r2SCAN + SOC run on C6H5AgN2O2S (space group P21/c) finished: r2SCAN gap with the coupling = 2.55 eV
r2SCAN + SOC run on trigonal ZrZnCl6 (space group P-31c) finished: r2SCAN gap with the coupling = 3.68 eV
r2SCAN + SOC run on CaMg2RuH8 (space group P-3m1) finished: r2SCAN gap with the coupling = 2.98 eV
r2SCAN + SOC run on orthorhombic TeO3 (space group Pnma) finished: r2SCAN gap with the coupling = 1.90 eV; vs experimental value: TeO3 (VF3-type rhombohedral (phase I, beta-TeO3), R-3c): band gap = 3.25 eV (powder)
r2SCAN + SOC run on LiSc2SbO6 (space group R3) finished: r2SCAN gap with the coupling = 4.54 eV
r2SCAN + SOC run on C7H8O3S (space group P212121) finished: r2SCAN gap with the coupling = 3.73 eV
r2SCAN + SOC run on triclinic ZrNa2Ge2O7 (space group P-1) finished: r2SCAN gap with the coupling = 4.55 eV
r2SCAN + SOC run on Ba2TiSe4 (space group P21/m) finished: r2SCAN gap with the coupling = 2.15 eV
r2SCAN + SOC run on SnCoNb half-Heusler finished: r2SCAN gap with the coupling = 1.14 eV
r2SCAN + SOC run on orthorhombic CuSrH3 (space group Cmc21) finished: r2SCAN gap with the coupling = 1.41 eV
r2SCAN + SOC run on orthorhombic GaSeCl (space group Pnnm) finished: r2SCAN gap with the coupling = 3.05 eV
r2SCAN + SOC run on orthorhombic OsBi2SrO8 (space group Cmmm) finished: r2SCAN gap with the coupling = 0.11 eV